Na2YTlBr6 [R3, #146], neutral antisite yttrium on the sodium sublattice (Y_Na) (site 2 of 2), supercell size: 40 atoms / DD-RSH-CAM / calculated widest gap near the Fermi level: 4.622 eV
Ga2Al11GeB2N16 [Fmm2, #42] / r2SCAN meta-GGA / calculated widest gap near the Fermi level: 2.867 eV / calculated gap between filled and empty levels: 0.000 eV
Na2PdS2 [Cmc21], O substituting for S (5-fold site), 1 in 20 / HISS+SOC / calculated widest gap near the Fermi level: 2.659 eV / calculated gap between filled and empty levels: 2.659 eV
Ga2Se3 [I4_1md, #109] / HSE06 hybrid DFT / calculated widest gap near the Fermi level: 2.763 eV / calculated gap between filled and empty levels: 2.763 eV [observed: Ga2Se3 (β, Cc): band gap 2.04 eV (77 K, indirect, electroabsorption)]
Ti2Pd2InSb [Fdd2] / optB86b-vdW / calculated widest gap near the Fermi level: 0.477 eV / calculated gap between filled and empty levels: 0.477 eV
MgZn2S3 [P31m, #157], neutral antisite sulfur on the zinc sublattice (S_Zn) (site 2 of 2), supercell size: 36 atoms / HSE06 hybrid DFT / calculated widest gap near the Fermi level: 2.397 eV / calculated gap between filled and empty levels: 2.397 eV
Ga5AlN2P4 [Cm, #8], neutral antisite phosphorus on the gallium sublattice (P_Ga) (site 1 of 5), supercell size: 36 atoms / r2SCAN meta-GGA (remark: doubtful: the cell's symmetry or starting geometry may have kept it from a lower structure) / calculated widest gap near the Fermi level: 0.704 eV / calculated gap between filled and empty levels: 0.000 eV
chalcopyrite ZnGeSb2 [I-42d, #122], tin on the antimony site (Sn_Sb), site fraction 1/16 / HSE06 hybrid DFT / calculated widest gap near the Fermi level: 0.291 eV / calculated gap between filled and empty levels: 0.000 eV
Sn3O4 [P2_1/c, #14] / MS0 / calculated widest gap near the Fermi level: 1.917 eV / calculated gap between filled and empty levels: 1.917 eV [observed: Sn3O4 (P21/c): band gap 2.46 eV (powder, nanostructure, UV-vis diffuse reflectance)]
Bi3InS6 [Cm, #8], selenium on the sulfur site (Se_S) (site 3 of 6), site fraction 1/18 / DD-RSH-CAM / calculated widest gap near the Fermi level: 1.480 eV / calculated gap between filled and empty levels: 1.480 eV
Ga8Te3S5 [P1, #1] / r2SCAN+D3(BJ) / calculated widest gap near the Fermi level: 0.889 eV / calculated gap between filled and empty levels: 0.889 eV
LiNbO3-type ZnGeO3 [R3c, #161], tantalum on the germanium site (Ta_Ge), site fraction 1/8 / HSE06 hybrid DFT / calculated widest gap near the Fermi level: 3.435 eV / calculated gap between filled and empty levels: 0.000 eV
SiO2 [I-42d, #122], bismuth on the silicon site (Bi_Si), site fraction 1/16 / MS-B86bl / calculated widest gap near the Fermi level: 4.079 eV / calculated gap between filled and empty levels: 0.757 eV [observed: undoped SiO2 (phase not stated): band gap 9.0 eV (indirect)]
Pt2SSe [P-4m2], O substituting for S, 1 in 8 / DD-PBE0 / calculated widest gap near the Fermi level: 0.603 eV / calculated gap between filled and empty levels: 0.603 eV
pseudowollastonite-type SrSiO3, barium on the strontium site (Ba_Sr) (site 1 of 2), site fraction 1/6 / evGW0@PBEsol / calculated widest gap near the Fermi level: 7.224 eV / calculated gap between filled and empty levels: 7.224 eV
tetragonal SrTiO3, neutral oxygen self-interstitial (O_i), supercell size: 40 atoms / r2SCAN meta-GGA / calculated widest gap near the Fermi level: 2.286 eV / calculated gap between filled and empty levels: 2.286 eV [observed: undoped SrTiO3 (perovskite, I4/mcm): band gap 3.22 eV (single crystal, 8 K, photoluminescence)]
InAl3P2As2 [R3m, #160], silicon on the phosphorus site (Si_P) (next to 1 Al and 3 In), site fraction 1/8 / DSH (remark: doubtful) / calculated widest gap near the Fermi level: 1.102 eV / net spin moment of the cell: 0.000 μB / largest spin moment on one atom: 0.000 μB
CsGaSe2 [C2/c, #15], arsenic on the selenium site (As_Se), site fraction 1/16 / sX-LDA / calculated widest gap near the Fermi level: 1.379 eV / calculated gap between filled and empty levels: 1.250 eV / net spin moment of the cell: 1 μB / largest spin moment on one atom: 0.420 μB
ZrS3 [P2_1/m, #11], rhodium on the zirconium site (Rh_Zr), site fraction 1/8 / DSH / calculated widest gap near the Fermi level: 1.257 eV / calculated gap between filled and empty levels: 0.320 eV / net spin moment of the cell: 1 μB / largest spin moment on one atom: 0.138 μB [observed: undoped ZrS3 (ZrSe3 type, P21/m): optical gap 2.2 eV (optical absorption)]
CuSiO3 [Pmma, #51], gold on the copper site (Au_Cu), site fraction 1/6 / MN12-SX (remark: not the ground state; doubtful) / calculated widest gap near the Fermi level: 2.231 eV [observed: undoped CuSiO3 (dehydrated dioptase, R-3): band gap 3.52 eV (powder, 300 K, UV-VIS reflectance)]
CaGa2O4 [Fd-3m, #227], cadmium on the calcium site (Cd_Ca), site fraction 1/4 / r2SCAN meta-GGA / calculated widest gap near the Fermi level: 3.121 eV / calculated gap between filled and empty levels: 3.121 eV
Ba3W2O9 [R-3c, #167], gadolinium on the barium site (Gd_Ba), site fraction 1/6 / r2SCAN meta-GGA / calculated widest gap near the Fermi level: 3.035 eV / calculated gap between filled and empty levels: 0.647 eV
Ga6Al2As3Sb5 [Pm, #6], neutral vacancy on the gallium sublattice (V_Ga) (site 2 of 6), supercell size: 32 atoms / HSE06 hybrid DFT / calculated widest gap near the Fermi level: 0.556 eV / calculated gap between filled and empty levels: 0.000 eV
Ba4Nb2O9 [P6_3/m, #176] / HSE06 hybrid DFT / calculated widest gap near the Fermi level: 5.219 eV / calculated gap between filled and empty levels: 5.219 eV